DFT results

According to DFT-PBEsol, VH (Cccm) (on the lattice of TaH) has a density of states within about 0.2 eV of the Fermi level of 0.506 states/eV per atom and a mean Fermi velocity of 3.105 10⁵ m/s.
According to DFT (r2SCAN), fcc iridium (Fm-3m, no. 225) (uniaxial strain ∥ [110]: +0.8%) has a density of states within about 0.2 eV of the Fermi level of 0.885 states/eV per atom, a mean Fermi velocity of 8.102 10⁵ m/s, a Drude plasma energy (mean over directions) of 10.78 eV, a resistivity times mean free path, ρλ (mean over directions) of 3.720 10⁻¹⁶ Ω m², an energy relative to the unstrained cell of 1.675 meV/atom and a uniaxial stress, positive in tension of 4.699 GPa. When Ir (Fm-3m) is measured, the product of resistivity and mean free path is 3.8 10⁻¹⁶ Ω m² (film, 295 K, by Fuchs' model, Fuchs-Sondheimer fit of resistivity against thickness).
According to TASK, CoNiO2Te2 (P4mm, no. 99) (biaxially strained by +2.4% in the (001) plane) has a density of states within about 0.2 eV of the Fermi level of 0.473 states/eV per atom, a spin polarisation near the Fermi level of -5.13 % and a largest spin moment on one atom of 2.551 μB.
At the hybrid DFT (HSE06) level, ordered Cd0.5Zn0.5PbAs2 (I-4, no. 82) (in the MgZnPb2As4 lattice) shows a density of states within about 0.2 eV of the Fermi level of 0.014 states/eV per atom.
According to DFT (LDA), CaGePPd2 (I4mm, no. 107) has a density of states within about 0.2 eV of the Fermi level of 0.478 states/eV per atom.
According to DFT (r2SCAN), Fe2LaSi (R-3m, no. 166) has a density of states within about 0.2 eV of the Fermi level of 0.728 states/eV per atom, a mean Fermi velocity of 3.670 10⁵ m/s, a spin polarisation near the Fermi level of -12.55 % and a largest spin moment on one atom of 2.170 μB.
According to LDA+U+SOC, La2Ni2Ga (Immm) has a density of states within about 0.2 eV of the Fermi level of 0.758 states/eV per atom.
According to DFT (r2SCAN), Al2C2NbTi3 (P3m1, no. 156) has a density of states within about 0.2 eV of the Fermi level of 0.349 states/eV per atom.
At the LDA+SOC level, Ta2TiW (Fm-3m, no. 225) shows a density of states within about 0.2 eV of the Fermi level of 1.401 states/eV per atom.
According to DFT (r2SCAN), Pd2Si3 (P6_3/mmc, no. 194) (uniaxial strain ∥ [0001]: +1.2%) has a density of states within about 0.2 eV of the Fermi level of 0.260 states/eV per atom, an energy relative to the unstrained cell of 1.224 meV/atom and a uniaxial stress, positive in tension of 1.853 GPa.
At the DFT (LDA) level, GaHf2N (P6_3/mmc, no. 194) (under uniaxial strain of +1.5% in the [1-100] direction, other dimensions fixed) (remark: doubtful) shows a density of states within about 0.2 eV of the Fermi level of 0.307 states/eV per atom.
According to r²SCAN+SOC, CaIn2Pt4Y (P-6m2, no. 187) has a density of states within about 0.2 eV of the Fermi level of 0.381 states/eV per atom.
According to hybrid DFT (HSE06), L12 Cu3Pd has a density of states within about 0.2 eV of the Fermi level of 0.243 states/eV per atom.
According to DFT (r2SCAN), In2PdNi (P4/mmm) has a density of states within about 0.2 eV of the Fermi level of 0.380 states/eV per atom and a mean Fermi velocity of 8.339 10⁵ m/s.
At the hybrid DFT (HSE06) level, O2SbY2 (I4/mmm, no. 139) shows a density of states within about 0.2 eV of the Fermi level of 0.111 states/eV per atom.
According to DFT (r2SCAN), Ag5Sn (P-62m, no. 189) (biaxially strained by -1% in the (0001) plane) has a density of states within about 0.2 eV of the Fermi level of 0.302 states/eV per atom, an energy relative to the unstrained cell of 1.953 meV/atom and a mean in-plane stress, positive in tension of -1.879 GPa.
At the hybrid DFT (HSE06) level, TiCr2 (Fd-3m) (-3% biaxial strain in the (001) plane) shows a density of states within about 0.2 eV of the Fermi level of 0.342 states/eV per atom, an energy relative to the unstrained cell of 23.23 meV/atom and a mean in-plane stress, positive in tension of -10.20 GPa.
According to PBEsol+SOC, Ge2Si3Sn (P3m1, no. 156) has a density of states within about 0.2 eV of the Fermi level of 0.090 states/eV per atom.
According to DFT (r2SCAN), AsPbSbZn (Cc, no. 9) has a density of states within about 0.2 eV of the Fermi level of 0.061 states/eV per atom.
According to SCAN, B19 IrW (Pmma, no. 51) (biaxially strained by -1.5% in the (100) plane) has a density of states within about 0.2 eV of the Fermi level of 0.544 states/eV per atom, a mean Fermi velocity of 6.361 10⁵ m/s, an energy relative to the unstrained cell of 16.74 meV/atom and a mean in-plane stress, positive in tension of -12.66 GPa.
At the vdW-DF3-opt1 level, AlCaPt (P-62m, no. 189) shows a density of states within about 0.2 eV of the Fermi level of 0.477 states/eV per atom.
At the DFT (LDA) level, As4CuZr2 (P-4m2, no. 115) (biaxially strained by -0.75% in the (001) plane) shows a density of states within about 0.2 eV of the Fermi level of 0.253 states/eV per atom, an energy relative to the unstrained cell of 1.210 meV/atom and a mean in-plane stress, positive in tension of -1.323 GPa.
According to hybrid DFT (HSE06), F6LiRbZn (P312, no. 149) has a density of states within about 0.2 eV of the Fermi level of 0.854 states/eV per atom.
According to hybrid DFT (HSE06), HfPtSi (P63mc) has a density of states within about 0.2 eV of the Fermi level of 0.168 states/eV per atom.